Calculated properties

We ran hybrid DFT (HSE06) on AlCaGaS4 in No. 63 and found that its computed electronic band gap is 2.8 eV. When Bi2Sb2S3Te3 in R-3m (+2.25% shear strain between [1-100] and [0001]) is calculated with rVV10, the computed electronic band gap is 0.0 eV. We ran hybrid DFT (HSE06) on Ba3Ca2F6Sr in No. 12 and found that its computed electronic band gap is 0.0 eV. When Co4NbTa4W2Zr in No. 38 (under biaxial strain of +1.5% in the (001) plane, other dimensions fixed) is calculated with mBEEF, the computed electronic band gap is 0.0 eV. We ran PBE0 on ordered Sr0.5Ca0.5Al2O4 in No. 6 and found that its computed electronic band gap is 7.4 eV. We ran hybrid DFT (HSE06) on Sn3STe5 in P3m1 and found that its computed electronic band gap is 0.0 eV. We ran DFT (r2SCAN) on MgSn5 in No. 65 and found that its computed electronic band gap is 0.0 eV. When BaGeIr in No. 129 (-3% biaxial strain parallel to (001)) is calculated with DFT (r2SCAN), the computed electronic band gap is 0.0 eV. We ran PBEsol+D3 on FLiRb2Te in No. 123 and found that its computed electronic band gap is 0.8 eV. We ran DFT (r2SCAN) on ordered In0.25Ga0.75P0.25Sb0.5As0.25 in No. 25 (ε_[001] = -1%, uniaxial) and found that its computed electronic band gap is 0.2 eV. We ran r2SCAN+SOC on LaN2Sc in No. 156 (at the lattice parameters of YScN2) and found that its computed electronic band gap is 0.0 eV. When HfO4Sn in No. 65 is calculated with hybrid DFT (HSE06), the computed electronic band gap is 4.2 eV. We ran DFT (PBEsol) on Ba2Bi2O2Te3 in C2/m and found that its computed electronic band gap is 1.2 eV. We ran HSE06+D3(BJ) on ordered Al0.75In0.25Se2 in No. 8 and found that its computed electronic band gap is 1.2 eV. We ran hybrid DFT (HSE06) on AgAu2PS4 in No. 121 and found that its computed electronic band gap is 1.2 eV. Experiment gives SnS2 (P-3m1) a band gap of 2.25 eV (2H polytype, hexagonal layered, single crystal, 300 K, FTIR optical absorption). When 2H-tin disulfide is calculated with B1WC, the computed electronic band gap is 2.3 eV.